Calculated properties

[LDA] Ag5PdSn2 (Pmm2): density of states within about 0.2 eV of the Fermi level = 0.275 states/eV per atom
[PBEsol] Ni2MnGa (Fm-3m): magnetic moment = 0.99 μB/atom [measured: saturation moment per atom = 1.05 μB]
[r2SCAN+D4] Mg2CdZnO4 (P4mm): electron effective mass = 0.28 m_e
[HSE06] BST50 (BaSrTi2O6) (No. 38): calculated smallest direct gap = 3.658 eV [measured: BaSrTi2O6 (alloy, Pm-3m): smallest direct gap = 3.96 eV (film, optical transmittance)]